Simulation summary

Na3Ag3P2 (Pmmm) was studied in MACE-MPA-0 (machine-learned potential), where its mean atomic volume equals 26 Å3/atom.
nickel (Fm-3m) (spin-unpolarized) was studied in GGA-PBEsol, where its total energy minus that of the run with ferromagnetic starting moments equals 50.72 meV per Ni atom.
HfSi2CGe2 (P3m1) was studied in PET-MAD-S 1.6 (machine-learned potential), where its mean atomic volume equals 19 Å3/atom.
Within r²SCAN, Ge1 Pb1 S1 Te1 (R3m) is found to have a mean atomic volume of 28 Å3/atom.
Within r2SCAN+rVV10, Ag2 Cl6 Re1 (R-3) (remark: not the ground state) is found to have a net magnetization of 0.3 μ_B/atom.
Al5 As5 Ga1 P1 (P3m1) was studied in GGA-PBE, where its density of electronic states g(E) within roughly 0.4 eV on either side of the Fermi level equals 0.280 states/eV per atom.
Within MACE-MPA-0+D3(BJ) (machine-learned potential), Al1 Sb2 Tl1 (P-4m2) (at the lattice parameters of InAlSb2) is found to have a bulk modulus K of 60 GPa.
Within GGA-PBE, Al3 Co2 Cu1 (C2/m) ((001) in-plane biaxial strain of -1.2%) is found to have a mean atomic volume of 13 Å3/atom.
Within rev-vdW-DF2, Bi1 Ge1 S4 Sb1 (R3m) ((0001) in-plane biaxial strain of -1%) is found to have a mean atomic volume of 24 Å3/atom.
Within GGA-PBEsol, Cd1 Fe1 Pb1 Pt1 (P4mm) (at the lattice parameters of FeNiCdPb) is found to have a net magnetization of 0.6 μ_B/atom.
Hf2SnSiO8 (I-4m2) was studied in GGA-PBE, where its hole effective mass (harmonic mean over directions) equals 3.618 m0.
Within RPBE, CoPd (P-6m2) is found to have a net magnetization of 1.1 μ_B/atom. As measured, CoPd (alloy, Fm-3m) has a saturation moment per atom of 1.165 μB (magnetic induction).
Al1 In1 N6 Sc2 Y2 (P2/m) was studied in DFT-LDA (remark: doubtful), where its hole effective mass (harmonic mean over directions) equals 0.648 m0.
Within WC, H1 Li1 Nb2 O6 (R3) (under 6 GPa) is found to have a hole effective mass (harmonic mean over directions) of 1.601 m0.
A 2D form of Se1 Te1 Zr1 (+2% in-plane uniaxial strain perpendicular to the shortest lattice vector) was studied in GGA-PBEsol, where its density of electronic states g(E) within roughly 0.2 eV on either side of the Fermi level equals 0.246 states/eV per atom, its E(ε) − E(0) equals 1.696 meV/atom and its uniaxial stress (tension positive) equals 0.922 N/m.
Within vdW-DF2, B1 lead(II) selenide (under 4 GPa) is found to have a mean atomic volume of 31 Å3/atom. As measured, PbSe (Fm-3m) at ambient pressure has a volume of 28.71 Å³/atom (diffraction).
Ga2O3 (P-3m1) was studied in GGA-PBE (remark: doubtful), where its c lattice constant equals 7.382 Å.
Hf3 N6 Ta1 Ti2 (C2/m) was studied in LAK, where its density of electronic states g(E) within roughly 0.4 eV on either side of the Fermi level equals 0.409 states/eV per atom.
Within RPBE, Ba1 Ca1 O6 Ti2 (P4/mmm) (shear strain of +3.6% between the [110] and [001] directions) (remark: doubtful) is found to have a hole effective mass (harmonic mean over directions) of 1.206 m0.
Within GGA-PBE, Al1 N6 Sc5 (C2/m) (-0.5% strain applied along the [100] axis) is found to have a maximum first-shell bond length around scandium of 2.312 Å and a strain averaged over the two transverse directions of 0.108 %.
Within r²SCAN, Al1 Li2 Rh1 (F-43m) is found to have a density of electronic states g(E) within roughly 0.2 eV on either side of the Fermi level of 0.313 states/eV per atom and a Fermi velocity averaged over the Fermi surface of 8.294 10⁵ m/s.
Al1 Ga1 N8 Y6 (C2/m) was studied in DFT-LDA, where its hole effective mass (harmonic mean over directions) equals 0.449 m0.
Br2 Cl1 I1 In2 Tl2 (P4mm) was studied in GGA-PBE, where its enthalpy of formation equals -0.8 eV atom⁻¹.
MoSTe (P-3m1) was studied in HSE, where its calculated bandgap equals 0.3 eV.